r2SCAN+rVV10 run on Zr2ZnAl3 (space group P63/mmc, no. 194) finished: formation enthalpy = -0.6 eV/atom
r2SCAN+rVV10 run on LiCu2O2 (space group Pnma, no. 62) finished: formation enthalpy = -1.1 eV/atom; vs observed: formation enthalpy -555.8 kJ/mol, or -1.152 eV/atom (powder, 298 K, HCl solution calorimetry at room temperature)
r2SCAN run on Li4CuGa3 (space group R3m, no. 160) finished: formation enthalpy = -0.3 eV/atom
r2SCAN run on SmZrF7 (space group P21) finished: formation enthalpy = -4.2 eV/atom
r2SCAN run on Ti3In2 (space group R-3m, no. 166) finished: formation enthalpy = -0.2 eV/atom
r2SCAN run on Zr3TlS (space group Pm-3m) finished: formation enthalpy = -0.5 eV/atom
r2SCAN run on NaMnAs (space group P4/nmm) finished: formation enthalpy = -0.7 eV/atom
HSEsol run on hexagonal perovskite Ba5Nb4O15 finished: formation enthalpy = -3.1 eV/atom
r2SCAN run on HfSnO4 (space group I41/amd, no. 141) finished: formation enthalpy = -2.6 eV/atom
r2SCAN run on Ti6RhGa5 (space group Immm) finished: formation enthalpy = -0.6 eV/atom
r2SCAN+D4 run on Sb2TeS5 (space group Cmcm, no. 63) finished: formation enthalpy = -0.1 eV/atom
r2SCAN+rVV10 run on K2MnBr5 (space group Cmcm, no. 63) finished: formation enthalpy = -1.5 eV/atom
PBEsol run on Ba3Ta4O12 (space group Im-3m, no. 229) finished: formation enthalpy = -3.0 eV/atom
r2SCAN run on AgAl3P2Te2 (space group P-4m2, no. 115) finished: formation enthalpy = -0.5 eV/atom
r2SCAN run on Pu2Ir2Zn (space group Immm) finished: formation enthalpy = -0.6 eV/atom
r2SCAN run on GdMgIn (space group P-62m) finished: formation enthalpy = -0.5 eV/atom
r2SCAN run on Al2GeO5 (space group Cmcm) finished: formation enthalpy = -2.7 eV/atom
HSEsol run on InAl2N3 (space group Cmc21, no. 36) finished: formation enthalpy = -1.1 eV/atom
r2SCAN run on MgZnGa2 (space group Pnma, no. 62) finished: formation enthalpy = -0.1 eV/atom
HSE06 run on La3Ga5O12 (space group Ia-3d, no. 230) finished: formation enthalpy = -2.6 eV/atom
r2SCAN run on La3Ir3O11 (space group Pn-3) finished: formation enthalpy = -2.2 eV/atom
r2SCAN run on Fe2CuGe2 (space group Pnma, no. 62) finished: formation enthalpy = 0.1 eV/atom
r2SCAN run on Sc4Pd3Cu (space group P4/mmm, no. 123) finished: formation enthalpy = -0.8 eV/atom
HSE06+D3 run on As2SeS2 (space group R-3m) finished: formation enthalpy = 0.0 eV/atom
r2SCAN run on RbGe (space group I41/acd, no. 142) finished: formation enthalpy = -0.3 eV/atom
r2SCAN run on monoclinic ZrO2 finished: formation enthalpy = -3.7 eV/atom; vs observed: formation enthalpy -263.04 kcal/mol, or -3.8022 eV/atom (α, monoclinic, single crystal, 298.15 K)
r2SCAN+rVV10 run on Y2Ni12P7 (space group P-6, no. 174) finished: formation enthalpy = -0.8 eV/atom
optB86b-vdW run on Bi4Te5S (space group R-3m, no. 166) finished: formation enthalpy = -0.3 eV/atom
r2SCAN run on face-centered cubic Rh finished: formation enthalpy = 0.0 eV/atom
PBEsol run on ZnIn5S8 (space group F-43m) finished: formation enthalpy = -0.6 eV/atom
r2SCAN run on ScNb3C4 (space group Pm-3m) finished: formation enthalpy = -0.7 eV/atom
r2SCAN+U run on NaBi2FeO6 (space group P21, no. 4) finished: formation enthalpy = -1.4 eV/atom